DFT results

rutile TiO2 (P42/mnm), +1% uniaxial strain along [100] / DFT (PBE) / atomic volume 11 Å^3/atom; vs experiment: unstrained TiO2 (P42/mnm): volume 10.41 Å³/atom (diffraction)
GeHf₃O₈ (P4̄m2, no. 115) / DFT (PBEsol) / atomic volume 27 Å^3/atom
Sn₄Ge₃Si₅ (Cm, no. 8), +2% biaxial strain in the (010) plane / revPBE / atomic volume 30 Å^3/atom
HfCo₂ (Fd3̄m, no. 227) / r2SCAN meta-GGA (remark: doubtful) / atomic volume 14 Å^3/atom; vs experiment: volume 13.68 Å³/atom (diffraction)
LaLuS₃ (P3m1, no. 156) / DFT (PBE) / atomic volume 24 Å^3/atom
beta-Si₃N₄, -1% uniaxial strain along [0001] / SevenNet-l3i5 (machine-learned potential) / atomic volume 11 Å^3/atom; vs experiment: unstrained Si3N4 (P63/m): volume 10.39 Å³/atom (150 K, diffraction)
AlSb (F-43m), at 1.5 GPa / PET-OMat-S (machine-learned potential) / atomic volume 29 Å^3/atom; vs experiment: AlSb (F-43m) at ambient pressure: volume 28.86 Å³/atom (diffraction)
InVC₂ (P6₃mc, no. 186) / DFT (PBEsol) / atomic volume 14 Å^3/atom
W₂PtAl₅ (P4/mmm, no. 123) / r2SCAN meta-GGA / atomic volume 15 Å^3/atom
ordered Hg₀.₅Zn₀.₅S (P3m1, no. 156), -1.6% biaxial strain in the (0001) plane / Stillinger-Weber (force field) / atomic volume 22 Å^3/atom
MgZn4O5 (Cm), +1% biaxial strain in the (100) plane / SevenNet-l3i5 (machine-learned potential) / atomic volume 12 Å^3/atom
ZrSi₂Ge₃ (Cm, no. 8) / DFT (PBEsol) / atomic volume 20 Å^3/atom